Al1 Mo3 in P4/mmm; PET-MAD-S 1.6 (machine-learned potential); ΔH_f -0.04 eV atom⁻¹
rock-salt cadmium(II) sulfide; PBE+D3(BJ); B_0 77 GPa [experiment: CdS (wurtzite, P63mc): bulk modulus = 62.7 GPa]
Hf1 Mo1 N4 Ti2 in P4mm; r2SCAN+SOC; density of states N(E) averaged over approximately E_F ± 0.2 eV 0.477 states/eV per atom
half-Heusler TiNiSb; LDA; ΔH_f -0.58 eV atom⁻¹
NiAs-type zirconium monotelluride in P6₃/mmc; PBEsol; length of lattice vector a 3.689 Å; c lattice constant 7.859 Å; density 7.847 g/cc; mean NN distance 2.898 Å [experiment: a = 3.95 Å (NiAs type)]
ordered Ga₀.₅Al₀.₅As in P3m1, P = 4 GPa; r²SCAN; mean atomic volume 21.8 A^3/atom
graphite (C) in P63/mmc, at 8 GPa; rev-vdW-DF2; length of lattice vector a 2.450 Å; c lattice constant 5.931 Å; density 2.587 g/cc; mean NN distance 1.415 Å; shortest C–neighbor distance in the first coordination shell 1.415 Å; longest C bond length in the first coordination shell 1.415 Å [experiment: C (graphite, hP4, P63/mmc) at ambient pressure: a = 2.461, c = 6.709 Å (298 K); C (hexagonal, P63/mmc) at ambient pressure: density = 2.25 g/cm³ (293 K)]
copper (Cu), (001) plane strained biaxially by -0.75%; PBEsol; density 9.385 g/cc; mean NN distance 2.500 Å; shortest Cu–neighbor distance in the first coordination shell 2.500 Å; longest Cu bond length in the first coordination shell 2.522 Å; out-of-plane strain ε_⊥ for the (001) orientation 0.994 % [experiment: unstrained Cu (cubic, Fm-3m): density = 8.96 g/cm³ (298 K)]
Mo1 Nb1 Si4 in Cmmm; PBEsol; mean atomic volume 13.9 A^3/atom
fluorite-type PtGa₂, shear strain of +3.38% between the [110] and [001] directions; PBEsol; density of states N(E) averaged over approximately E_F ± 0.2 eV 0.386 states/eV per atom; average band velocity magnitude at E_F 10.32 10⁵ m/s; Drude plasma energy ħω_p averaged over directions 8.264 eV; ⟨ρλ⟩ (orientational average) 8.087 10⁻¹⁶ Ω m²; strain energy 2.012 meV per atom; shear stress 1.070 GPa
rock-salt YSe in Fm-3m, +1% biaxial strain in the (001) plane; PET-MAD-S 1.6 (machine-learned potential); mean atomic volume 24.3 A^3/atom [experiment: unstrained YSe (Fm-3m): volume = 23.76 Å³/atom (diffraction)]
C1 Ca1 S3 in R-3c; PBEsol; lowest optical-branch frequency at the BZ center (negative for an imaginary mode) -72.20 cm-1; average high-frequency dielectric constant 5.071; n_∞ (orientational average) 2.252
cubic aluminium phosphide, (001) plane strained biaxially by -1%; GFN1-xTB (tight binding); strain energy 1.392 meV per atom; mean in-plane normal stress in the tension-positive convention -1.057 GPa
rock-salt niobium(IV) carbide in Fm-3m, P = 3 GPa; PBEsol; length of lattice vector a 4.436 Å; density 7.981 g/cc; mean NN distance 2.218 Å; shortest C–neighbor distance in the first coordination shell 2.218 Å; longest C bond length in the first coordination shell 2.218 Å; volume change -0.909 % [experiment: NbC (face-centred cubic, Fm-3m) at ambient pressure: density = 7.85 g/cm³ (theoretical density); NbC (fcc, Fm-3m) at ambient pressure: a = 4.47 Å (298 K)]
Cu1 Sc1 Sn1 in F-43m; PBEsol; density of states N(E) averaged over approximately E_F ± 0.2 eV 0.172 states/eV per atom; average band velocity magnitude at E_F 3.930 10⁵ m/s; Hill-averaged shear modulus G_H 58.13 GPa; Hill-averaged Young's modulus 144.8 GPa; C11 169.8 GPa; C12 57.49 GPa
CsICl2 in R-3m; PBEsol; calculated minimum direct energy gap 2.503 eV